Calculated properties

## CaRhAl<sub>5</sub> [P4/mmm]
DFT (r2SCAN) results
electrical resistivity at 300 K: 16.1 μΩ-cm

## Sc2InAlN4 [R-3m], +1% uniaxial strain along [0001]
HLE17 results
calculated lowest direct band-gap energy E<sub>dir</sub>: 2.458 eV

## BaAuAgSnGe [C2]
HISS+SOC results
volume: 24.5 Å³ per atom

## ZnCdCu<sub>4</sub>O<sub>6</sub> [Pmm2]
DFT-PBEsol results
calculated energy gap: 0.00 eV

## Ge3InGaTe6 [R3m]
hybrid DFT (HSE06) results
calculated energy gap: 0.00 eV

## MgAg<sub>5</sub> [F-43m]
hybrid DFT (HSE06) results
formation energy per atom: 0.03 eV atom⁻¹

## GaAlS<sub>3</sub> [Cmc2<sub>1</sub>]
MACE-MPA-0+D3(BJ) (machine-learned potential) results
volume: 19.4 Å³ per atom

## trigonal Se [P3<sub>1</sub>21], -2.25% biaxial strain in the (10-10) plane, other dimensions held
r2SCAN+D3(BJ) results
calculated lowest direct band-gap energy E<sub>dir</sub>: 1.463 eV
lab value: unstrained Se (P3221): smallest direct gap = 1.95 eV (at an unstated temperature)

## Ti<sub>3</sub>NbRu [R3m]
DFT (r2SCAN) results
volume: 16.1 Å³ per atom

## CdInPSe [R3m]
DFT (r2SCAN) results
volume: 27.2 Å³ per atom

## FeCo<sub>4</sub> [R-3m], on the lattice of IrCo4
DFT-PBEsol results
mean density of states in a window of roughly ±0.2 eV centred on E<sub>F</sub>: 1.104 states/eV per atom
near-E<sub>F</sub> spin polarization: -70.11 %
maximum atom-resolved spin moment: 2.525 μB

## Hf<sub>2</sub>MoCu [P4/mmm]
PET-MAD-S 1.6 (machine-learned potential) results
remark: without LO-TO splitting
highest phonon wavenumber at q = 0 (without LO–TO splitting): 200 1/cm

## NiPt2 [I4/mmm]
PBEsol+DMFT results
calculated energy gap: 0.00 eV

## Al2SeSTe [Cc]
r2SCAN+D3(BJ) results
remark: doubtful: it includes the strain energy of another functional's geometry
formation energy per atom: -0.96 eV atom⁻¹

## RbCdPBr<sub>3</sub>Cl<sub>3</sub> [P1]
DFT-PBEsol results
formation energy per atom: -1.01 eV atom⁻¹

## Y<sub>6</sub>C<sub>3</sub>Se<sub>2</sub>S [C2/m], at 1.5 GPa
vdW-DF3-opt1 results
mean density of states in a window of roughly ±0.4 eV centred on E<sub>F</sub>: 0.149 states/eV per atom